DFT results

When AgBS2 (I-42d, No. 122) (spin polarization neglected) is calculated with DFT (r2SCAN), the density is 4.70 g/cm³ and the cohesive energy is 4.07 eV/atom.
We ran DFT (PBEsol) on AlTa4C3 (P63/mmc, No. 194) and found that its net magnetic moment is 0.00 μB per atom.
We ran DFT (r2SCAN) on the (10-10) surface of GdPt2Sn (P63/mmc) and found that its surface energy is 1.37 J/m².
We ran hybrid DFT (HSE06) on VGa7La8O24 (P-1, No. 2) and found that its largest atomic moment is 1.50 μB, its magnetisation is 0.05 T and its lead of parallel spins over the best other order is 0.0 meV per magnetic atom.
When In2Zn2Se5 (R3m, No. 160) is calculated with r2SCAN+rVV10, the volume is 25.1 Å³ per atom.
We ran DFT (r2SCAN) on Ag2CeSi2 (I4/mmm, No. 139) and found that its volume is 19.3 Å³ per atom. In the lab, it shows a volume of 19.19 Å³/atom (diffraction).
We ran DFT (r2SCAN) on the (100) surface of Ba15Cu32SnO32 (I-4m2) (remark: may be polar) and found that its surface energy is 0.70 J/m².
We ran r2SCAN+rVV10 on NbK3Te4 (Pnma, No. 62) and found that its density is 3.89 g/cm³, its energy above competing phases is -22 meV/atom and its cohesive energy is 3.40 eV/atom.
When LiGe26Te27 (Fm-3m, No. 225) is calculated with HSEsol, the net magnetic moment is 0.00 μB per atom.
We ran hybrid DFT (HSE06) on FeSi4P4 (P1, No. 1) and found that its bulk modulus in HSE06 is 118 GPa, its shear modulus in HSE06 is 101 GPa and its Young's modulus in HSE06 is 235 GPa.
We ran r2SCAN+rVV10 on Cd4Te3Se (I-42m, No. 121) and found that its density is 5.71 g/cm³, its energy above competing phases is 7 meV/atom and its cohesive energy is 2.49 eV/atom.
When Hf3MgN4 (Cmmm, No. 65) is calculated with DFT (r2SCAN), the net magnetic moment is 0.00 μB per atom.